1. triclinic AgBiV$_4$O$_{12}$ (space group P$\bar{1}$, triclinic), +1.5% uniaxial strain along [010]: PET-OMAD-S (machine-learned potential) volume per atom 14.8 Å³/atom
2. Ruddlesden-Popper Sr2TiO4 (space group I4/mmm), -2% biaxial strain in the (110) plane: DFT (PBE) volume per atom 13.6 Å³/atom [expt.: unstrained Sr2TiO4 (I4/mmm): volume 13.58 Å³/atom (diffraction)]
3. monoclinic Pt$_2$CuAl$_5$ (space group Pm, monoclinic): DFT (PBEsol) volume per atom 14.6 Å³/atom
4. rhombohedral PbSnSe$_2$ (space group R$\bar{3}$m, rhombohedral): DFT (PBEsol) volume per atom 27.2 Å³/atom